MgAg2ZrSe4 in I-4, No. 82 by PET-OMat-S (machine-learned potential) (remark: without LO-TO splitting) => top optical phonon 260 cm-1
p-chloranil (C6Cl4O2), at 3 GPa by HSE06+D3(BJ) (remark: doubtful) => mean electron mass 2.47 m_e
Pb4SSe2Te in P2/m, No. 10 by PET-OMAD-S (machine-learned potential) => energy of formation -0.5 eV/atom
H-type La2Si2O7 in P-1 by r²SCAN => volume 13 Å³/atom; vs experiment: volume 13.17 Å³/atom (diffraction)
CaLaCu2Pb2 in P-3m1, No. 164 by LDA => calculated band gap 0.0 eV
Sr2Au2Bi in Cmmm, No. 65 by MACE-MPA-0 (machine-learned potential) => bulk modulus 36 GPa
Cu4Cd2SnSiS2Se6 in Cm, No. 8, +2% axial strain in the [001] direction by PBEsol => energy relative to the unstrained cell 1.688 meV/atom, uniaxial stress, positive in tension 1.275 GPa
SrCrO2 in P4/mmm, No. 123, (100) biaxial strain, ε = +2% by PBE0 => calculated band gap 2.9 eV
Pb3BeSSe3 in Cm, No. 8 by r²SCAN => energy of formation -0.6 eV/atom
LiH3N3C3Se3Cl in R3m, No. 160 by PBEsol => volume 18 Å³/atom
Ca2In6Cd in P-3m1, No. 164, in the Sr2In6Cd lattice by HSE06 => density of states within about 0.2 eV of the Fermi level 0.355 states/eV per atom
ScSbLa2O6 in R3 by HSE06 => calculated smallest direct gap 3.694 eV